We ran DFT-r2SCAN on cubic ordered Cd0.25Hg0.75S in P-43m (remark: without LO-TO splitting) and found that its top optical phonon is 279 cm⁻¹.
When orthorhombic ordered Hf3Te0.5Se1.5 in Amm2 is calculated with optB88-vdW, the computed band gap is 0.00 eV.
We ran BLYP on Zr4PtZn in Cmmm and found that its energy of formation is -0.48 eV per atom.
We ran DD-RSH-CAM on Cu2CdI4 in P-42m and found that its computed smallest direct gap is 3.457 eV.
We ran DFT (LDA) on Ga in R-3m and found that its volume is 21.1 Å³ per atom. Experimentally, Ga (Cmcm) has a volume of 18.68 Å³/atom (257 K, diffraction).
We ran TPSS on hexagonal dimanganese nitride in P63/mmc ((0001) biaxial strain, ε = +3.6%) and found that its computed band gap is 0.00 eV.
When tetragonal ordered Cd0.5Hg0.5Te in P-4m2 (superlattice period 2 + 2) is calculated with evGW0@r²SCAN, the computed band gap is 0.55 eV.
When orthorhombic Ag6BiSb in Pmm2 is calculated with MACE-MPA-0 (machine-learned potential), the shear modulus (Hill average) is 14.56 GPa, the Young's modulus (Hill average) is 40.75 GPa, the highest zone-centre vibration of the computed cell is 118.2 cm⁻¹, the energy of mixing from Ag3Sb and Ag3Bi in the Pmmn structure is 6.508 meV/atom, the Poisson's ratio (Hill average) is 0.399 and the longitudinal speed of sound in a polycrystal is 2.974 km/s.